DFT results

cadmium silicon phosphide (space group Pna2$_{1}$, orthorhombic); QSGW with the vertex; band gap by QSGW with the vertex 2.54 eV; least direct gap by QSGW with the vertex 2.64 eV [measured: CdSiP2 (I-42d): band gap 2.2 eV; CdSiP2 (chalcopyrite, I-42d): smallest direct gap 2.75 eV (300 K, A, B, C transitions unresolved, electroreflectance)]
C$_{3}$In$_{2}$N$_{6}$ (space group R$\bar{3}$c, rhombohedral); QSGW with the vertex; band gap by QSGW with the vertex 4.87 eV; least direct gap by QSGW with the vertex 4.87 eV
wurtzite boron phosphide (space group P6$_{3}$mc, hexagonal); QSGW with the vertex; band gap by QSGW with the vertex 1.98 eV; least direct gap by QSGW with the vertex 3.89 eV [measured: BP (F-43m): band gap 2.0 eV (298 K), smallest direct gap 4.25 eV (film, photo- and electroreflectance)]
α-Ga2O3 (space group R-3c); QSGW with the vertex; band gap by QSGW with the vertex 6.13 eV; least direct gap by QSGW with the vertex 6.41 eV [measured: band gap 5.1 eV (α, corundum), smallest direct gap 5.32 eV (corundum)]
B$_{4}$CKN$_{3}$ (space group P$\bar{6}$m2, hexagonal); QSGW with the vertex; band gap by QSGW with the vertex 3.35 eV; least direct gap by QSGW with the vertex 3.35 eV
C$_{5}$GeSi$_{4}$ (space group P2$_{1}$, monoclinic); QSGW with the vertex; band gap by QSGW with the vertex 3.89 eV; least direct gap by QSGW with the vertex 4.05 eV
S$_{2}$SeZn$_{3}$ (space group I$\bar{4}$m2, tetragonal); QSGW with the vertex; band gap by QSGW with the vertex 3.40 eV; least direct gap by QSGW with the vertex 3.40 eV
CdScTe$_{4}$Y (space group Imma, orthorhombic); QSGW with the vertex; band gap by QSGW with the vertex 1.02 eV; least direct gap by QSGW with the vertex 1.02 eV
K2ZnZrSe3S (space group Cm); QSGW with the vertex; band gap by QSGW with the vertex 1.89 eV; least direct gap by QSGW with the vertex 1.89 eV
double perovskite calcium orthotellurate; QSGW with the vertex; band gap by QSGW with the vertex 7.13 eV; least direct gap by QSGW with the vertex 7.44 eV
As$_{3}$GaSnZn (space group Imm2, orthorhombic); QSGW with the vertex; band gap by QSGW with the vertex 0.59 eV; least direct gap by QSGW with the vertex 0.59 eV
rocksalt strontium oxide; QSGW with the vertex; band gap by QSGW with the vertex 6.53 eV; least direct gap by QSGW with the vertex 6.62 eV [measured: band gap 5.7 eV, smallest direct gap 5.79 eV (at X, at an unstated temperature, by optical measurements, on a single crystal)]
La3AuO4 (space group P4/mmm); QSGW with the vertex; band gap by QSGW with the vertex 3.24 eV; least direct gap by QSGW with the vertex 3.62 eV
In8AsP7 (space group F-43m); QSGW with the vertex; band gap by QSGW with the vertex 1.36 eV
Al$_{6}$Cd$_{4}$O$_{13}$ (space group I$\bar{4}$3m, cubic); QSGW with the vertex; band gap by QSGW with the vertex 6.32 eV; least direct gap by QSGW with the vertex 6.45 eV